crystal	symmetry	lab value	method	remark	result
monoclinic lanthanum manganese gallium oxide La₂MnGaO₆	P2₁/c, No. 14	-	r2SCAN+U	-	density 6.89 g/cm³; energy above competing phases 4 meV/atom
elpasolite Rb₂KGaF₆	-	-	HSE06 hybrid DFT	-	calculated least direct gap 8.29 eV; density 3.74 g/cm³; energy above competing phases -24 meV/atom
orthorhombic Cs₂SnI₃Br₃	Fmm2, No. 42	-	r2SCAN+rVV10	-	density 4.70 g/cm³; energy above competing phases 11 meV/atom; cohesive energy 2.79 eV/atom
cubic cesium palladium chloride CsPdCl₃	Pm3̄m, No. 221	-	r2SCAN+rVV10	-	density 4.61 g/cm³; energy above competing phases -44 meV/atom; cohesive energy 3.27 eV/atom
NH4FeS2	C2/c	-	r2SCAN meta-GGA	-	energy of formation -0.46 eV/atom
monoclinic HgB₂O₃F₂	C2, No. 5	-	r2SCAN+rVV10	-	energy of formation -2.29 eV/atom
monoclinic potassium lanthanum antimonide K₆LaSb₃	C2/m, No. 12	-	HSE06 hybrid DFT	-	calculated band gap 1.69 eV
trigonal Cs₂NiGeBr₆	P3̄m1, No. 164	-	r2SCAN meta-GGA	-	energy of formation -1.24 eV/atom
TlPaOBr4	C2/m	-	rev-vdW-DF2	-	energy of formation -1.77 eV/atom
tetragonal copper nickel oxide CuNi₄O₅	I4/m, No. 87	-	r2SCAN+U	-	energy of formation -1.10 eV/atom
tetragonal Os-Ga compound OsGa₃	P4₂/mnm, No. 136	formation enthalpy -110 kJ/mol (298 K, direct synthesis calorimetry)	DFT (PBE)	-	energy of formation -0.25 eV/atom
cubic Ho-Tl compound HoTl	Pm3̄m, No. 221	-	DFT (PBE)	4f moments left out	net moment 0.00 μB/atom
SrPa2O6	I4/mmm	-	HSE06 hybrid DFT	-	calculated band gap 3.75 eV
tetragonal lithium thallium copper oxide LiTlCu₂O₄	P4₂/mmc, No. 131	-	r2SCAN meta-GGA	-	calculated band gap 0.00 eV
trigonal sodium cerium fluoride Na₂CeF₆	P321, No. 150	-	HSE06 hybrid DFT	-	calculated least direct gap 4.49 eV
tetragonal potassium sodium fluoride KNaF₂	I4₁/amd, No. 141	-	r2SCAN meta-GGA	-	density 2.64 g/cm³; cohesive energy 3.81 eV/atom
orthorhombic Y-In compound YIn	Cmcm, No. 63	YIn (Pm-3m): volume 27.65 Å³/atom (diffraction)	r2SCAN meta-GGA	-	volume 28.3 Å³/atom
tetragonal sodium vanadium hydride NaVH₄	P4/nmm, No. 129	-	r2SCAN meta-GGA	-	net moment 0.00 μB/atom
Cs2NaCeBr6	Fm-3m	-	r2SCAN meta-GGA	-	volume 38.5 Å³/atom
tetragonal gadolinium platinum hafnium oxide Gd₂PtHfO₄	P4/mmm, No. 123	-	DFT (PBE)	-	density 10.28 g/cm³; energy above competing phases 213 meV/atom; cohesive energy 6.79 eV/atom; states at Fermi level 0.01 per eV per atom
monoclinic lanthanum nickel scandium oxide La₂NiScO₆	P2₁/c, No. 14	-	r2SCAN meta-GGA	-	density 6.45 g/cm³; energy above competing phases 48 meV/atom; cohesive energy 6.47 eV/atom
rhombohedral Ca₃InTeI₅	R3m, No. 160	-	optB86b-vdW	-	energy of formation -1.43 eV/atom
orthorhombic Hg₄AsI₅	Cmce, No. 64	-	r2SCAN+rVV10	-	density 6.94 g/cm³; energy above competing phases -12 meV/atom; cohesive energy 1.62 eV/atom
cubic nickel manganese selenide NiMn₂Se₄	Fd3̄m, No. 227	-	r2SCAN meta-GGA	-	largest atomic moment 3.78 μB; magnetisation 0.50 T; size of the spin polarisation at Fermi level 95 %
MnInSn2Te2	P-3m1	-	r2SCAN+rVV10	-	net moment 0.00 μB/atom
Y2PtGe6	Cm	-	r2SCAN meta-GGA	-	volume 20.3 Å³/atom
hexagonal TlNi₂SbTe₂	P6₃/mmc, No. 194	-	r2SCAN meta-GGA	-	density 8.28 g/cm³; cohesive energy 3.32 eV/atom; states at Fermi level 0.62 per eV per atom
monoclinic beryllium chromium fluoride Be₂CrF₆	P2₁/c, No. 14	-	r2SCAN+U+rVV10	the magnetic order is undecided	largest atomic moment 3.06 μB; magnetisation 0.43 T; lead of parallel spins over the best other order 0.0 meV per magnetic atom
orthorhombic barium strontium zirconium oxide BaSrZr₂O₆	Cmmm, No. 65	-	r2SCAN meta-GGA	-	calculated band gap 3.73 eV
monoclinic nickel vanadium bromide NiV₂Br₆	P2/m, No. 10	-	r2SCAN+rVV10	-	splitting of the conduction edge between the spins 0.00 eV
spinel MgRh₂O₄	Fd3̄m, No. 227	-	r2SCAN+rVV10	-	energy of formation -1.53 eV/atom
orthorhombic thallium niobium oxide Tl₃NbO₄	Imm2, No. 44	-	HSE06 hybrid DFT	-	energy of formation -1.59 eV/atom